Within r2SCAN, monoclinic Gd2La4O9 [C2/m] is found to have a mean atomic volume of 16.2 Å^3/atom.
Within r2SCAN, tetragonal AsBaGeRu2 [I4mm] is found to have a mean atomic volume of 21.2 Å^3/atom.
cubic AlIr7 [Fm-3m] was studied in r2SCAN, where its mean atomic volume equals 14.1 Å^3/atom.
orthorhombic Bi2CsF7 [Pmmn] was studied in r2SCAN, where its mean atomic volume equals 19.2 Å^3/atom.
Within r2SCAN, hexagonal In4Ni2Tm3 [P-6] is found to have a mean atomic volume of 20.9 Å^3/atom.
Y3Sn [Pm-3m] was studied in PBE, where its mean atomic volume equals 28.2 Å^3/atom.
Within r2SCAN, monoclinic BaP2Pt2Ra [P2_1] is found to have a mean atomic volume of 25.8 Å^3/atom.
hexagonal BPt [P6_3/mmc] was studied in r2SCAN, where its mean atomic volume equals 11.0 Å^3/atom. In the lab, it shows a volume of 9.91 Å³/atom (diffraction).
BaTiN2 [P4/nmm] was studied in r2SCAN, where its mean atomic volume equals 16.0 Å^3/atom.
Within r2SCAN, Ba2BiInO6 [Fm-3m] is found to have a mean atomic volume of 15.2 Å^3/atom.
Within r2SCAN, orthorhombic Al2LaPd [Cmcm] is found to have a mean atomic volume of 21.5 Å^3/atom.
PdWS2 [P63mc] was studied in r2SCAN+rVV10, where its mean atomic volume equals 15.8 Å^3/atom.
tetragonal Ac2AsBi [P4/mmm] was studied in r2SCAN, where its mean atomic volume equals 37.4 Å^3/atom.
trigonal AgTe2Y [P3m1] was studied in r2SCAN+rVV10, where its mean atomic volume equals 31.4 Å^3/atom.
tetragonal Co2IPr2Si2 [I4/mmm] was studied in r2SCAN, where its mean atomic volume equals 22.2 Å^3/atom.
Within r2SCAN, rhombohedral FOTm is found to have a mean atomic volume of 12.4 Å^3/atom.